formula & space group & system & theory & remark & result & expt. \\
\hline
H_i in a-In-Ga-Zn-O (In:Ga:Zn = 10:1:1) & - & 177-atom supercell, sample 7 & HISS & a learned potential made the glass; not checked against measurements & (+1/-1) CTL below the CBM (minimum-energy site for each charge, hydridic H only at -1) -0.70 eV; defect level +1/-1 below E_C (positive = below the CBM), with each charge state at its minimum-energy site -0.47 eV & - \\
dissociative electron capture by gaseous SiHBr2 to give SiBr2⁻ and atomic hydrogen & - & - & PBE0-D3(BJ)//ωB97X-D3(BJ) & not checked against measurements & thermodynamic threshold (T = 0 K) 0.53 eV & - \\
non-crystalline In–Ga–Zn oxide with [In]:[Ga]:[Zn] = 4:1:1 & - & O atom (neighbours In at 2.05 Å (which has 5 O), In at 2.07 Å (5 O), In at 2.14 Å (4 O); 2.44 Å from the defect) at an O vacancy (charge 0; the missing O was bonded to 4 In; nearest metals In at 1.6 Å, In at 2.0 Å, In at 2.2 Å, In at 2.6 Å and Ga at 3.7 Å), broadening of 1 eV, energy axis shifted so the ZnO peak matches experiment & r2SCAN with a full core hole & not checked against measurements; a learned potential made the glass; it may ionize in a larger cell & O K-edge σ_abs at peak 1 of 4 1.07 Mb; σ_abs at O K-edge peak 2 of 4 0.72 Mb; O K-edge absorption cross section at the 3rd of 4 peaks 0.56 Mb; photoabsorption cross-section σ at O K-edge peak 4 of 4 0.49 Mb & - \\
non-crystalline SiO2 with 4.1 surface OH groups per square nanometer & - & reaction C4H12NSi* + NH3 → C4H14N2Si + H* at a full inhibitor layer of bis(dimethylamino)dimethylsilane (bound by SiMe2(NMe2)2 + H* → SiC4H12N* + C2H7N; 2.1 per nm²), lateral cell area 1.45 nm², under 10 Pa of gas & transition-state theory on HSE06-D3(BJ)//r2SCAN+rVV10 & r2SCAN+rVV10 missed its lab check on layers' densities and losses; one patch of a glass that a learned potential made; the slab has a lower form & Arrhenius activation energy referenced to the adsorbed state at 250 °C 1.14 eV; log10 of the forward rate constant from the adsorbed state (s⁻¹) at 250 °C 0.0; log10 of the reverse rate constant in s⁻¹ at 250 °C 4.6; k_B T² d ln k_des/dT for the gaseous product at 250 °C 1.04 eV; base-10 logarithm of the product desorption rate constant in s⁻¹ at 250 °C 8.7; log10 of the reactive uptake coefficient at 250 °C -13.3 & - \\
InGaZnO4 & P2/m & Al on Ga's site next to a vacancy of O, with its cations ordered, on the O site with 1 Ga + 3 In neighbours at a mean 2.15 Å, net spin 0 μB at charge +2 and 1 μB at charge +1 & DD-r2SCAN & one charge is never the lowest (negative U); the pair isn't bound at some charges; from an extrapolated curve; such barriers missed their lab check, and real ones can be far lower & classical electron capture barrier at charge +2 from the configuration coordinate diagram 0.02 eV; Marcus-theory energy barrier to electron capture, initial charge +2 0.04 eV; non-radiative hole-capture barrier by Marcus theory, starting from charge state +1 1.59 eV & - \\
F loss from SiClF* to give SiCl* and F* on Si-terminated C49-TiSi2(021) (a axis shortest, b axis longest) & - & - & r2SCAN+rVV10//rev-vdW-DF2 & not checked against measurements & reaction energy at infinite separation of the adsorbed species -0.17 eV & - \\
gas-phase reaction WCp2H2 + HF → WCpH2F + CpH & - & - & transition-state theory on ωB97M-V//PBE0-D3(BJ) & not checked against measurements; the barrier from the reactants' complex may be much higher & log10 of the pseudo-first-order rate constant in s⁻¹ at 100 Pa of co-reactant and 200 °C -14.4; log10 of the pseudo-first-order rate constant in s⁻¹ at 100 Pa of co-reactant and 300 °C -11.4; log10 of the pseudo-first-order rate constant in s⁻¹ at 100 Pa of co-reactant and 400 °C -9.2 & - \\
Co at the Σ5 symmetric tilt grain boundary on the (310) plane with [001] tilt axis in fcc Rh & - & one solute per 0.91 nm² of boundary area & DFT (r2SCAN) & not checked against measurements & E_seg^FS (substitutional site in bulk Rh → as-cleaved surface site, negative = bound) -0.08 eV & - \\
NiAl & Pm-3m, cubic & (320) surface, unreconstructed, vicinal to (110), most stable step-edge termination (PBEsol, mid-range chemical potentials), lowest-coordinated atom 8-fold Al, excess of 0.5 Al atoms per period relative to bulk plus terraces & LDA on rescaled PBEsol geometries & not checked against measurements & electron work function 4.64 eV & NiAl (CsCl structure (B2), Pm-3m): work function 4.81 eV ((110) face, photoemission low-energy cutoff) \\
otherwise pristine Si(001)-2×1 surface except for one P atom located just underneath the site & - & reaction GeH3* → GeH2* + H* (decomposition of an adsorbed fragment; the group's H moves to a surface Si atom that is three or more bonds from its site, and its Ge atom bonds to a surface Si atom that is two bonds from its site) at the two atoms of one dimer (Si-GeH3 and Si-H), 2.36 nm² slab cell & transition-state theory on RPBE//r2SCAN+rVV10 & r2SCAN+rVV10 missed its lab check on barriers; a bare dimer is flat rather than buckled in some state; its electronic state is in doubt & log10 of the rate coefficient for crossing the barrier, in s⁻¹, at 400 °C 7.1; log10 of the rate coefficient for crossing the barrier, in s⁻¹, at 600 °C 8.4; log10 of the rate coefficient for crossing the barrier, in s⁻¹, at 800 °C 9.3; log10 of the rate coefficient for crossing the barrier, in s⁻¹, at 1000 °C 9.8 & - \\
WOI⁻ formation by gas-phase elimination of atomic I from WOI2⁻ & - & - & ωB97M-V//ωB97X-D3(BJ) & not checked against measurements; a ground state's spin is unsure & energy of dissociation at 0 K 3.44 eV & - \\
W & Im-3m, cubic & Cu solute–vacancy exchange jump into a neighboring W site, jump vector (0.5, 0.5, 0.5) in fractional coordinates, jump length 2.74 Å & LAK + a wind-force scattering model & the same calculation in r2SCAN missed its lab check; its sign is often wrong in transition metals & electromigration wind-force coefficient K, Z*_wind × ρ, with j parallel to the jump vector (negative = force in the direction of electron flow) -115 micro-ohm cm & - \\
gas-phase dissociative ionization e⁻ + MeC≡CMe → CH3CC + CH3⁺ + 2 e⁻ & - & parent molecule: 2-butyne & CCSD(T)//ωB97X-D3(BJ) & - & thermodynamic threshold (T = 0 K) 15.16 eV & - \\
scandium-doped wurtzite AlN (50% of cation sites) & - & Al24Sc24N48 SQS (one configuration), (0001) film strained biaxially by +2%, homogeneous +P to -P or reverse switching through the layered hexagonal structure & r2SCAN+rVV10 & - & spontaneous polarization P_s (half the switched charge along c) 51.7 μC/cm2; average anion displacement relative to the cations 0.471 Å; mean effective charge of an anion over its switching displacement -3.25 e & - \\
gaseous SiMe3(StBu) & - & name: (tert-butanethiolato)trimethylsilane & binary-encounter-Bethe (BEB) theory on Hartree-Fock orbitals with an ωB97M-V threshold & not checked against measurements & maximum total electron ionization cross section σ_max 26.0 Å²; electron energy at which the ionization cross section peaks 71 eV & - \\
surface decomposition of SiFI* to SiF* + I* on the Si termination of TaSi2(10-12) & - & - & optB88-vdW//rev-vdW-DF2 & not checked against measurements; the surface itself rearranges & reaction energy at infinite separation of the adsorbed species -0.84 eV & - \\
heavily Ge-doped 4H-SiC (P6_3mc) with 2.78% substitution on the C sublattice (1.3×10²¹ cm⁻³) & - & periodic supercell, dopant charge state q = 0, k site next to 4 Si, undoped r2SCAN cell parameters, site point group 3m, SOC not included & DFT (r2SCAN) & not checked against measurements; another form is close in energy, and other methods may prefer it & dopant-induced shift of the lowest CBM sublevel 0.001 eV; unfolding weight of the lowest-energy CBM sublevel 84 %; doping-induced shift of the second-lowest level of the split conduction band edge 0.119 eV; spectral weight (split conduction band edge, 2nd-lowest level) 13 % & - \\
CuAu-I ordered InGaAs2 & - & As_Ga, In and Ga in alternate (001) planes (the real alloy is mostly random), charge 0, atom: Ga with 4 As at 2.44 to 2.48 Å, 4.3 Å from the defect & DFT (r2SCAN) & - & Ga Bader charge q (ground state) 0.67 e; Ga Bader charge variation ΔQ with respect to the perfect lattice -0.01 e & - \\
gaseous TaO2Cl & - & name: chlorodioxotantalum & B2GP-PLYP-D3(BJ)//ωB97X-D3(BJ) & not checked against measurements & adiabatic ionization energy (AIE) 10.63 eV; vertical electron affinity EA_v 2.52 eV; AEA 2.68 eV; vertical detachment energy of the anion 2.84 eV & - \\
YRu3B2 & P6/mmm & r2SCAN structure & r2SCAN + Boltzmann transport with a constant mean free path & this method missed its lab check; the bands' parts of the mean Hall coefficient nearly cancel, so unequal scattering could change even its sign & apparent carrier concentration from the magnitude of the mean Hall coefficient at 295 K 19.5 ×10²² cm⁻³; Hall mobility at 295 K normalized to a 1 nm mean free path 0.288 cm2/V·s & - \\
ferroelectric orthorhombic HfO2 & - & As_i & DFT (r2SCAN) & the guest may have taken a host atom's site & Q_Bader(As), q = -3 -1.24 e & - \\
SiO2 on Si(111) (model 2) & - & Si atom (bonded to 4 Si at 2.35 to 2.37 Å; 1.7 Å into the Si from the interface) in a stack & hybrid DFT (HSE06) & one small model of the interface & IAO partial charge on Si in the ground state -0.09 e & - \\
free pair of neutral krypton and rubidium atoms & - & collision: head-on, energy: CM frame, electronic state: lowest found & scalar-relativistic ωB97M-V & not checked against measurements & turning-point distance for a collision energy of 1 eV 2.641 Å; turning-point distance for a collision energy of 3 eV 2.310 Å; turning-point distance for a collision energy of 10 eV 1.933 Å; turning-point distance for a collision energy of 30 eV 1.575 Å; turning-point distance for a collision energy of 100 eV 1.186 Å; turning-point distance for a collision energy of 300 eV 0.885 Å & - \\
GaAs & - & As_Ga, charge +1, spin 1/2, about Td symmetry, nucleus: As with 4 Ga at 2.45 to 2.46 Å, 3.94 Å from the atom with the most spin, mean of 12 alike & hybrid DFT (HSE06) & the isotropic part lacks core polarization; in a test radical the isotropic part was over 25% off the all-electron value & A_iso(⁷⁵As) 21.5 MHz; ⁷⁵As anisotropic hyperfine constant b (A∥ = a + 2b) 3.09 MHz & - \\